According to r2SCAN, W₂Ti (space group Cmmm) has a ΔE_f of 0.0 eV atom⁻¹.

At the PBE level, Pd₂GeSi (space group Pmn2₁) (remark: doubtful: it includes the strain energy of another functional's geometry) shows a ΔE_f of -0.4 eV atom⁻¹.

At the SevenNet-l3i5+D3(BJ) (machine-learned potential) level, a 2D sheet of 4H-SnS₂ (space group P6₃mc) (1 monolayer) shows a ΔE_f of -0.5 eV atom⁻¹.

According to PBE, Ru₂WZr₃Si₃ (space group Amm2) (remark: doubtful: it includes the strain energy of another functional's geometry) has a ΔE_f of -0.8 eV atom⁻¹.

At the LDA level, a 2D sheet of MoWS₄ (space group Pmmn) (1 monolayer) (remark: doubtful: it includes the strain energy of another functional's geometry) shows a ΔE_f of -1.0 eV atom⁻¹.

At the PET-MAD-S 1.6 (machine-learned potential) level, SnLi₂F₆ (space group P3̄1m) shows a ΔE_f of -3.0 eV atom⁻¹.

As measured, AlH3 (Fd-3m) has a formation enthalpy of -8.001 kJ/mol (powder, DSC). At the AM05 level, beta-AlH₃ shows a ΔE_f of 0.0 eV atom⁻¹.

According to PBEsol+D3(BJ), CdZnNa₄S₄ (space group I222) (remark: doubtful: it includes the strain energy of another functional's geometry) has a ΔE_f of -1.0 eV atom⁻¹.

According to rev-vdW-DF2, a sheet of GeBiSbTe4 (space group R3m) (1 layer) (remark: doubtful: it includes the strain energy of another functional's geometry) has a ΔE_f of -0.1 eV atom⁻¹.

At the PBEsol level, a sheet of In6Te3SeS2 shows a ΔE_f of -0.4 eV atom⁻¹.

At the LDA level, Sn₂Rb₂O₃ (space group R3̄m) shows a ΔE_f of -1.6 eV atom⁻¹.

According to PBE, SnHfO₄ (space group P4̄2₁m) has a ΔE_f of -2.5 eV atom⁻¹.

At the PET-MAD-S 1.6 (machine-learned potential) level, Ta2PdS6 (space group C2/m) (remark: doubtful: it includes the strain energy of another functional's geometry) shows a ΔE_f of -1.0 eV atom⁻¹.

At the SevenNet-0 (machine-learned potential) level, Mg3ZnCd2S3Se3 (space group P31m) shows a ΔE_f of -1.0 eV atom⁻¹.

At the PBE level, LaY (space group R-3m) shows a ΔE_f of 0.0 eV atom⁻¹.

According to LDA, ScAlN2 (space group Pmmn) has a ΔE_f of -1.9 eV atom⁻¹.

According to LDA, Ga₄Fe₂WMoGe₄ (space group I4̄2m) has a ΔE_f of 0.0 eV atom⁻¹.

At the PBEsol level, Mo₂AsP (space group Pmn2₁) shows a ΔE_f of -0.5 eV atom⁻¹.

According to LDA, Zn₂CaBa₃N₄ (space group Amm2) has a ΔE_f of -0.7 eV atom⁻¹.

At the PBEsol level, Ge₃SnSi₂N₈ (space group R3̄m) shows a ΔE_f of -0.3 eV atom⁻¹.

At the PET-OMat-S (machine-learned potential) level, Sn₆SiGe₃ (space group Pm) shows a ΔE_f of 0.1 eV atom⁻¹.

According to PBEsol, SiGeO4 (space group P21) has a ΔE_f of -2.2 eV atom⁻¹.

According to PET-OMAD-S (machine-learned potential), BaSbCl (space group Cc) has a ΔE_f of -1.1 eV atom⁻¹.

At the r2SCAN level, TiRu₂Nb (space group Fm3̄m) (remark: doubtful: it includes the strain energy of another functional's geometry) shows a ΔE_f of -0.5 eV atom⁻¹.